C12: theory against experiment

UO2 (Fm-3m). Calculations give 146 GPa with DFT-LDA, 131 GPa with vdW-DF-cx and 114 GPa with r2SCAN meta-GGA. Measurements give 121 GPa (single crystal, 300 K), 118.7 GPa (298 K) and 119 GPa (uraninite, 298 K).

AlB2-type ZrB2. Calculations give 60.58 GPa with DFT-LDA, 57.87 GPa with DFT (PBEsol) and 54.39 GPa with DFT (PBE). In the lab it is 56.9 GPa (single crystal, 300 K) and 57 GPa (hexagonal).

tetragonal ZnP2. Calculations give 56.1 GPa with r2SCAN meta-GGA. Measurements give 30.76 GPa (single crystal, ultrasonic velocities) and 30.8 GPa (by ultrasound, on a single crystal).

rock-salt NaI. Calculations give 8.95 GPa with DFT-LDA, 8 GPa with HSE06 hybrid DFT and 7.9 GPa with r2SCAN meta-GGA. Measurements give 9 GPa (single crystal) and 8.8 GPa (295 K).